{"formula": "La2Pd2PBiO2", "sg": "P4mm", "xc": "r2SCAN", "density of states within about 0.2 eV of the Fermi level [states/eV per atom]": 0.473, "shear modulus (Hill average) [GPa]": 32.15, "Young's modulus (Hill average) [GPa]": 84.81, "elastic constant C11 [GPa]": 147.4, "elastic constant C12 [GPa]": 58.41, "elastic constant C13 [GPa]": 62.61}
{"formula": "HfAgIn", "sg": "P63/mmc", "case": "on the lattice of HfPdIn", "xc": "r2SCAN+SOC", "density of states within about 0.2 eV of the Fermi level [states/eV per atom]": 0.612}
{"formula": "CoCu5", "sg": "C2/m, monoclinic", "xc": "optB88-vdW", "density of states within about 0.4 eV of the Fermi level [states/eV per atom]": 0.719, "spin polarisation near the Fermi level [%]": -51.77, "largest spin moment on one atom [μB]": 1.337}
{"formula": "FeNbF6", "sg": "Fm-3m, cubic", "case": "+0.5% biaxial strain in the (001) plane", "xc": "r2SCAN", "remark": "doubtful: the cells may be in different spin or electronic states, so their differences needn't come from the stated change", "density of states within about 0.2 eV of the Fermi level [states/eV per atom]": 0.592, "largest spin moment on one atom [μB]": 3.577, "energy relative to the unstrained cell [meV/atom]": -9.212, "mean in-plane stress, positive in tension [GPa]": -0.647}
{"formula": "VTa2Nb2", "sg": "C2/m, monoclinic", "xc": "PBEsol", "remark": "without LO-TO splitting", "highest zone-center phonon frequency [cm-1]": 197}
{"formula": "YCo4Ga", "sg": "F-43m, cubic", "measured": "YCo4Ga (alloy, P6/mmm): saturation moment per atom 0.7167 μB (4 K, magnetisation to 9 T)", "xc": "LDA+SOC", "net magnetic moment [μB/atom]": 0.64}
{"formula": "AgAu5Ga2", "sg": "I4/mmm, tetragonal", "xc": "PET-MAD-S 1.6 (machine-learned potential)", "remark": "doubtful: it relaxed to a cell whose proportions differ from the given one's by over 8%; without LO-TO splitting", "highest zone-center phonon frequency [cm-1]": 169}
{"formula": "Th2N2Se", "sg": "P-3m1, trigonal", "xc": "r2SCAN", "static dielectric constant": 21.5}
{"formula": "Fr3HF2", "sg": "P-3m1, trigonal", "xc": "r2SCAN", "mean electronic relative permittivity": 2.676, "long-wavelength refractive index (mean over directions)": 1.636, "birefringence (extraordinary less ordinary index)": 0.004}
{"formula": "manganese nickel nitride", "sg": "P-4m2, tetragonal", "xc": "HSE06", "computed band gap [eV]": 0.00}
{"formula": "Hf2FeRh", "sg": "P4/mmm, tetragonal", "xc": "PBEsol+SOC", "net magnetic moment [μB/atom]": 0.17}
{"formula": "BaPdO3", "sg": "P63mc, hexagonal", "xc": "r2SCAN", "remark": "doubtful", "hole mass (harmonic mean over directions) [m_e]": 3.207}
{"formula": "Sc2ZnO4", "sg": "R3m, rhombohedral", "case": "at 8 GPa", "xc": "r2SCAN", "lowest optical phonon at the zone centre (negative if imaginary) [cm⁻¹]": 95.09, "lattice thermal conductivity across the c axis at 300 K [W/(m K)]": 9.479}
{"formula": "Ga7P2As5", "sg": "R3m, rhombohedral", "xc": "r2SCAN+D3(BJ)-ATM", "formation energy [eV/atom]": -0.46}
{"formula": "BaAsO3", "sg": "R3m, rhombohedral", "xc": "RS-DDH", "computed band gap [eV]": 3.84}
{"formula": "TaV2SiC4", "sg": "P3m1, trigonal", "case": "at 4.5 GPa", "xc": "r2SCAN", "lowest optical phonon at the zone centre (negative if imaginary) [cm⁻¹]": 87.73}
{"formula": "ScTlSnBr6", "sg": "P312, trigonal", "xc": "PBEsol", "elastic constant C13 [GPa]": 11.66, "elastic constant C33 [GPa]": 13.53, "elastic constant C44 [GPa]": 7.04, "Poisson's ratio (Hill average)": 0.362, "longitudinal speed of sound in a polycrystal [km/s]": 2.230, "transverse speed of sound in a polycrystal [km/s]": 1.036}
{"formula": "LaCo3Pd2", "sg": "Cmmm", "case": "-3% uniaxial strain along [010]", "xc": "r2SCAN", "net magnetic moment [μB/atom]": 0.85}
{"formula": "Mg6IrAg2", "sg": "P-3m1, trigonal", "xc": "PET-OMAD-S (machine-learned potential)", "remark": "without LO-TO splitting", "highest zone-center phonon frequency [cm-1]": 296}
{"formula": "NbTe2Cl2", "sg": "C2/m, monoclinic", "xc": "HSE06+D3(BJ)", "volume [Å³/atom]": 25.5}
{"formula": "HfZr2As4", "sg": "I-42d, tetragonal", "xc": "HSE06", "formation energy [eV/atom]": -1.05}
{"formula": "Mg4Pt3AuGa2", "sg": "C2, monoclinic", "case": "+3% biaxial strain in the (001) plane", "xc": "WC", "density of states within about 0.2 eV of the Fermi level [states/eV per atom]": 0.313, "energy relative to the unstrained cell [meV/atom]": 16.26, "mean in-plane stress, positive in tension [GPa]": 4.720}
{"formula": "WRuAl", "sg": "I4mm, tetragonal", "xc": "PBEsol", "volume [Å³/atom]": 14.1}
{"formula": "Ti2CoIn", "sg": "F-43m", "xc": "r2SCAN", "remark": "doubtful", "lowest optical phonon at the zone centre (negative if imaginary) [cm⁻¹]": 157.3}
{"formula": "Ag2SiSe3", "sg": "Imm2, orthorhombic", "xc": "LDA", "volume [Å³/atom]": 23.5}
{"formula": "ScZr4Zn", "sg": "Cmmm, orthorhombic", "case": "on the lattice of ScZr4Mg", "xc": "r2SCAN", "remark": "without LO-TO splitting", "highest zone-center phonon frequency [cm-1]": 199}
{"formula": "Ti2InC MAX phase", "case": "+1.2% biaxial strain in the (10-10) plane", "xc": "PET-OMat-S (machine-learned potential)", "energy relative to the unstrained cell [meV/atom]": 3.476, "mean in-plane stress, positive in tension [GPa]": 3.034}
{"formula": "CdSn2Te2Se", "sg": "C2, monoclinic", "case": "on the lattice of PbSn2Te2Se", "xc": "r2SCAN+SOC", "density of states within about 0.4 eV of the Fermi level [states/eV per atom]": 0.101}
{"formula": "Ti2VRh", "sg": "P4/mmm, tetragonal", "xc": "PET-OMat-S (machine-learned potential)", "remark": "without LO-TO splitting", "highest zone-center phonon frequency [cm-1]": 288}
{"formula": "Pt5Au", "sg": "P4/mmm, tetragonal", "case": "at 10 GPa", "xc": "PBEsol", "remark": "without LO-TO splitting", "highest zone-center phonon frequency [cm-1]": 208}
{"formula": "8H-SiC", "sg": "P63mc", "case": "at 4 GPa", "measured": "SiC (8H, P63mc) at ambient pressure: band gap 2.86 eV (indirect, exciton gap)", "xc": "HSE06", "computed band gap [eV]": 2.65}
{"formula": "ordered Cd0.25Zn0.75S0.25Te0.75", "sg": "Amm2, orthorhombic", "xc": "rSCAN", "remark": "doubtful: it includes the strain energy of another functional's geometry", "formation energy [eV/atom]": -0.62}